Computed values

r2SCAN+U fit to orders run on PdF2-type CoF2 finished: magnon bandwidth by the fit to orders = 10 meV, Curie-Weiss temperature by the fit to orders = -85 K, mean-field Néel temperature by the fit to orders = 29 K; vs experiment: CoF2 (rutile, P42/mnm): Curie-Weiss temperature -52.7 K (magnetic susceptibility)
r2SCAN+U fit to orders run on paramontroseite VO2 in Pnma finished: magnon bandwidth by the fit to orders = 104 meV, Curie-Weiss temperature by the fit to orders = 134 K, spin-wave stiffness by the fit to orders = 117 meV Å²; vs experiment: VO2 (rutile, P42/mnm): Curie-Weiss temperature -720 K (magnetic susceptibility)
r2SCAN+U+rVV10 fit to orders run on CsCoO2 in I-42d finished: magnon bandwidth by the fit to orders = 154 meV, Curie-Weiss temperature by the fit to orders = -1278 K, magnon speed by the fit to orders = 53.0 km/s
r2SCAN+U+rVV10 fit to orders run on KCoO2 in I-42d, #122 finished: magnon bandwidth by the fit to orders = 149 meV, Curie-Weiss temperature by the fit to orders = -1360 K, magnon speed by the fit to orders = 47.8 km/s
r2SCAN+U fit to orders run on Rb2MnCl4 in I4/mmm, #139 finished: magnon bandwidth by the fit to orders = 11 meV, Curie-Weiss temperature by the fit to orders = -118 K, magnon speed by the fit to orders = 6.1 km/s, mean-field Néel temperature by the fit to orders = 109 K
r2SCAN+U fit to orders run on Rb2MnCl6 in Fm-3m, #225 finished: magnon bandwidth by the fit to orders = 2 meV, Curie-Weiss temperature by the fit to orders = -16 K, magnon speed by the fit to orders = 1.4 km/s, mean-field Néel temperature by the fit to orders = 5 K; vs experiment: Curie-Weiss temperature -26 K (K2PtCl6 type)
r2SCAN+U fit to orders run on BaCo2(PO4)2 in P-3, #147 finished: magnon bandwidth by the fit to orders = 1 meV, Curie-Weiss temperature by the fit to orders = -10 K, magnon speed by the fit to orders = 0.2 km/s
r2SCAN+U fit to orders run on FeSbO3 in R3m, #160 finished: magnon bandwidth by the fit to orders = 76 meV, Curie-Weiss temperature by the fit to orders = -859 K, magnon speed by the fit to orders = 27.6 km/s, mean-field Néel temperature by the fit to orders = 690 K
r2SCAN+U fit to orders run on TlMnF3 in Pm-3m finished: magnon bandwidth by the fit to orders = 10 meV, Curie-Weiss temperature by the fit to orders = -106 K, magnon speed by the fit to orders = 3.6 km/s, mean-field Néel temperature by the fit to orders = 94 K; vs experiment: Curie-Weiss temperature -125 K (cubic)
r2SCAN+U fit to orders run on K2NiCoF6 in P4/mmm, #123 finished: magnon bandwidth by the fit to orders = 67 meV, Curie-Weiss temperature by the fit to orders = -232 K, magnon speed by the fit to orders = 16.1 km/s, mean-field Néel temperature by the fit to orders = 237 K
r2SCAN fit to orders run on KCr5Te6Se2 in C2/m finished: magnon bandwidth by the fit to orders = 106 meV, Curie-Weiss temperature by the fit to orders = 388 K, spin-wave stiffness by the fit to orders = 140 meV Å²
r2SCAN+rVV10 fit to orders run on GaCrSe3 in R3m, #160 finished: magnon bandwidth by the fit to orders = 88 meV, Curie-Weiss temperature by the fit to orders = 345 K
r2SCAN+U fit to orders run on CsMnF4 in P4/mbm finished: magnon bandwidth by the fit to orders = 52 meV, Curie-Weiss temperature by the fit to orders = 205 K; vs experiment: CsMnF4 (phase not stated): Curie-Weiss temperature 27 K (powder, magnetic susceptibility)
r2SCAN+U fit to orders run on KFeO2 in I-42d, #122 finished: magnon bandwidth by the fit to orders = 127 meV, Curie-Weiss temperature by the fit to orders = -1283 K, magnon speed by the fit to orders = 38.2 km/s, mean-field Néel temperature by the fit to orders = 1227 K
r2SCAN+U fit to orders run on HeCoF3 in I41/a, #88 finished: magnon bandwidth by the fit to orders = 47 meV, Curie-Weiss temperature by the fit to orders = -528 K, magnon speed by the fit to orders = 18.3 km/s, mean-field Néel temperature by the fit to orders = 242 K
r2SCAN+U+rVV10 fit to orders run on Rb2NiMnCl6 in P4/mmm finished: magnon bandwidth by the fit to orders = 117 meV, Curie-Weiss temperature by the fit to orders = -263 K, magnon speed by the fit to orders = 14.7 km/s
r2SCAN+rVV10 fit to orders run on CrGeTe3 in R-3 finished: magnon bandwidth by the fit to orders = 80 meV, Curie-Weiss temperature by the fit to orders = 224 K, spin-wave stiffness by the fit to orders = 102 meV Å²; vs experiment: spin stiffness 38 meV Å² (give or take 7, a mean over directions, at low temperatures, from magnetisation by Bloch's law, on single crystals)